| formula | symmetry | case | method | remark | result | observed |
|---|---|---|---|---|---|---|
| Lu2Mo3O12 | C2/c, #15 | 300 K | r2SCAN | - | lattice thermal conductivity (a) 1.4 W/(m K); lattice thermal conductivity (b) 1.7 W/(m K); lattice thermal conductivity (c) 1.3 W/(m K) | - |
| AlBiO3 | Pcca, #54 | 300 K | r2SCAN | - | cubic forces at classical thermal displacements percent of harmonic 14; four phonon percent of heat carrying phonons scattering 11; tunnelling percent of conductivity 11 | - |
| Ba3GeO5 | P-43m, #215 | - | HSE06 | - | electronic permittivity 3.26; refractive index 1.81; birefringence 0.000; reflectance below the gap 0.082; electronic polarisability 17.7 Å³ per formula unit | Ba3GeO5 (tetragonal): refractive index 1.9 (at 589 nm, least principal value) |
| Y2CrN4 | P21/m | electrons | HSE06 + spin-orbit coupling | - | Seebeck coefficient at 600 K (doping 1e+18 per cm³) -663 μV/K; Seebeck coefficient at 600 K (doping 1e+19 per cm³) -465 μV/K; Seebeck coefficient at 600 K (doping 1e+20 per cm³) -268 μV/K; Seebeck coefficient at 600 K (doping 1e+21 per cm³) -90 μV/K | - |
| Y3SbO7 | P-1 | - | r2SCAN | - | vibrational free energy (50 K) 65 meV/atom; vibrational free energy (100 K) 63 meV/atom; vibrational free energy (200 K) 55 meV/atom; vibrational free energy (298 K) 38 meV/atom; vibrational free energy (600 K) -48 meV/atom; vibrational free energy (1000 K) -218 meV/atom | - |
| Ga2NiS4 | C2, #5 | - | r2SCAN | - | vibrational free energy (50 K) 42 meV/atom; vibrational free energy (100 K) 39 meV/atom; vibrational free energy (200 K) 24 meV/atom; vibrational free energy (298 K) 0.0 meV/atom; vibrational free energy (600 K) -116 meV/atom; vibrational free energy (1000 K) -328 meV/atom | - |
| Ba3O8V2 | R-3m, #166 | n-type carriers | HSE06 + spin-orbit coupling | - | Seebeck coefficient at 600 K (doping 1e+18 per cm³) -749 μV/K; Seebeck coefficient at 600 K (doping 1e+19 per cm³) -550 μV/K; Seebeck coefficient at 600 K (doping 1e+20 per cm³) -352 μV/K; Seebeck coefficient at 600 K (doping 1e+21 per cm³) -158 μV/K | - |
| FeGa2S4 | I-42m | - | r²SCAN and HSE06 | - | elastic constant (C11) 75.2 GPa; elastic constant (C12) 48.9 GPa; elastic constant (C13) 32.2 GPa; elastic constant (C33) 74.0 GPa; elastic constant (C44) 36.8 GPa; elastic constant (C66) 54.1 GPa | - |
| In2MnO6Ti | R3, #146 | - | r²SCAN+U | without LO-TO splitting | top optical phonon 649 cm⁻¹ | - |
| In2O4Zn | Pnma, #62 | 600 K | r2SCAN | - | lattice thermal conductivity (a) 2.9 W/(m K); lattice thermal conductivity (b) 4.5 W/(m K); lattice thermal conductivity (c) 2.0 W/(m K) | - |
| B2O4V | C2/c, #15 | - | r²SCAN+U | - | mean phonon frequency (V) 272 cm-1; mean phonon frequency (B) 839 cm-1; mean phonon frequency (O) 597 cm-1 | - |
| H5MgRb3 | I4/mcm, #140 | - | r2SCAN | - | rms displacement along one axis at 298 K (Rb) 0.169 Å; rms displacement along one axis at 298 K (Mg) 0.146 Å; rms displacement along one axis at 298 K (H) 0.244 Å | - |
| C14 Laves phase Re2Sc | - | - | PBEsol + spin-orbit coupling | - | superconducting gap 0.24 meV; gap spread 61 %; London penetration depth 65 nm; coherence length 210 nm; Sommerfeld coefficient with phonon enhancement 7.5 mJ/(K² mol of formula units); states of both spins at Fermi level 0.70 per eV per atom | - |
| BaO3Sr2 | Immm, #71 | n-type carriers | r²SCAN + spin-orbit coupling | - | Seebeck coefficient at 900 K (doping 1e+18 per cm³) -657 μV/K; Seebeck coefficient at 900 K (doping 1e+19 per cm³) -459 μV/K; Seebeck coefficient at 900 K (doping 1e+20 per cm³) -266 μV/K; Seebeck coefficient at 900 K (doping 1e+21 per cm³) -98 μV/K | - |
| Al2Se3 | Cc, #9 | - | r²SCAN+rVV10 | - | rms displacement along one axis at 298 K (Al) 0.102 Å; rms displacement along one axis at 298 K (Se) 0.105 Å | - |
| HfO4Zr | I41md, #109 | - | r2SCAN | - | highest polar longitudinal frequency 738 cm-1 | - |
| L21 Pd2SnY | - | - | r2SCAN | - | highest phonon frequency 185 cm-1; mean phonon frequency 101 cm-1; Debye temperature of the mean phonon frequency 194 K; widest phonon gap 34 cm-1; zero point energy 18.8 meV/atom; isochoric specific heat at 298 K 0.232 J/(g K) | Debye temperature 210 K (cubic L21 Heusler, ceramic, calorimetric, relaxation calorimetry) |
| Ni4SiSm | Cmmm, #65 | - | r2SCAN | - | plasma energy 4.4 eV; root mean square Fermi speed 0.40 ×10⁶ m/s; coupling weighted logarithmic mean phonon energy 20 meV; coupling weighted root mean square phonon energy 23 meV; lambda times mean square phonon energy 160 meV²; phonon energy below which half of lambda lies 19 meV | - |
| h-PRuZr | P-62m, #189 | - | r2SCAN | - | rms displacement at 298 K (Zr, c) 0.066 Å; rms displacement at 298 K (Zr, perpendicular to c) 0.062 Å; rms displacement at 298 K (Ru, c) 0.088 Å; rms displacement at 298 K (Ru, perpendicular to c) 0.058 Å; rms displacement at 298 K (P, c) 0.062 Å; rms displacement at 298 K (P, perpendicular to c) 0.069 Å | - |
| OSSrZn | Cmc21, #36 | - | r2SCAN | - | refractive indices for light polarised (along a) 2.161; refractive indices for light polarised (along b) 2.013; refractive indices for light polarised (along c) 2.000 | - |
| wurtzite-stannite Cu2HgS4Si | - | - | r²SCAN + spin-orbit coupling | The undoped crystal's own electrons and holes change the coefficient by 10 μV/K or more up to 10¹⁸ per cm³ at 600 K and up to 10¹⁹ at 900 K, and the second set's often at heavier doping and lower temperature too. Those values, of which some even have their sign reversed, hang on the gap, and on giving electrons and holes the same relaxation time. r2SCAN usually makes a gap too narrow. HSE06 gives these bands a gap of 1.64 eV | undoped Seebeck coefficient (a, 600 K) -387 μV/K; undoped Seebeck coefficient (a, 900 K) -292 μV/K; undoped Seebeck coefficient (b, 600 K) -491 μV/K; undoped Seebeck coefficient (b, 900 K) -319 μV/K; undoped Seebeck coefficient (c, 600 K) -492 μV/K; undoped Seebeck coefficient (c, 900 K) -320 μV/K | - |
| EuIrSn2 | Cmcm | - | r2SCAN | - | calculated band gap with spin-orbit coupling 0.00 eV | - |
| BaGeO6Te | P-6c2, #188 | - | r2SCAN | - | powder d 0.89 pm/V; largest d with pump and harmonic polarised alike 1.30 pm/V; Miller ratio 0.078 pm/V | - |
| N2Nd4Te3 | Pnma, #62 | 600 K | r²SCAN+rVV10 | - | cubic forces at classical thermal displacements percent of harmonic 22; four phonon percent of heat carrying phonons scattering 9; tunnelling percent of conductivity 34 | - |